DFT results

1. PbZnSe2 in P3m1: GGA-PBEsol calculated E_g (direct) 1.319 eV
2. α-PbO in P4/nmm, No. 129: PBEsol+D3(BJ) calculated E_g (direct) 1.988 eV [measured: smallest direct gap = 2.84 eV (300 K, optical absorption)]
3. BaSnTi2O6 in P4/mmm: PBE0 calculated E_g (direct) 3.288 eV
4. h-BN, +0.8% uniaxial strain along [11-20]: SCAN calculated E_g (direct) 4.007 eV [measured: BN (hexagonal layered, P63/mmc): smallest direct gap = 6.36 eV (film, 300 K, photocurrent excitation spectroscopy)]
5. half-Heusler ScPtSb in F-43m: LDA calculated E_g (direct) 0.785 eV
6. tungsten molybdenum oxide W3MoO12 in Amm2, No. 38, -2.4% uniaxial strain along [010]: r²SCAN calculated E_g (direct) 0.660 eV
7. gallium aluminum phosphide Ga2AlP3 in P3m1, No. 156, P3m1 order with 33% unlike pairs: r²SCAN calculated E_g (direct) 1.989 eV
8. Mg2TiSiO6 in R3, No. 146, +2.4% uniaxial strain along [11-20]: GGA-PBEsol calculated E_g (direct) 3.447 eV
9. barium lead hafnium oxide Ba2PbHf3O9 in P4/mmm, No. 123: PBE0@PBE calculated E_g (direct) 5.553 eV
10. ZnMgBr2I2 in Pmm2: HSE06@PBE calculated E_g (direct) 3.507 eV
11. In2TeSe, sheet: LDA (VWN) calculated E_g (direct) 1.040 eV
12. lutetium lanthanum tantalum oxide LuLaTa2O8 in P2, No. 3: HSE calculated E_g (direct) 5.700 eV
13. Mo4Se5Te3 in Pm, No. 6, -1.5% biaxial strain in the (001) plane: PBE+D3(BJ) calculated E_g (direct) 0.797 eV
14. HfSi3O8 in C2/m, No. 12: HSE06@PBE calculated E_g (direct) 5.514 eV
15. GeAl2O4 in Fd-3m: GGA-PBEsol calculated E_g (direct) 2.352 eV
16. ZrSiC2 in P6_3mc, No. 186: AM05 calculated E_g (direct) 0.649 eV
17. SiGe15 in P3m1: HSE calculated E_g (direct) 0.654 eV
18. lutetium aluminum oxide LuAlO3 in R-3, No. 148, on the lattice of ScAlO3: HSE03 calculated E_g (direct) 6.588 eV
19. tin silicide SnSi7 in Cm, No. 8: HSE06@PBE calculated E_g (direct) 0.904 eV
20. SnSiSe4 in C2: HSE06@PBE calculated E_g (direct) 1.794 eV
21. barium strontium zirconium oxide BaSrZr2O6 in Imm2, No. 44, -1% biaxial strain in the (010) plane: revPBE calculated E_g (direct) 3.745 eV
22. BiSbTe3 in Pmc21, +1.6% biaxial strain in the (001) plane, other dimensions held: HSE06@PBE calculated E_g (direct) 0.777 eV
23. potassium sodium chloride KNaCl2 in P-3m1, No. 164, +1.5% biaxial strain in the (0001) plane, other dimensions held: PBE0 calculated E_g (direct) 6.921 eV
24. thallium niobium carbide TlNbC2 in P6_3mc, No. 186: GW (G₀W₀@PBEsol) calculated E_g (direct) 0.573 eV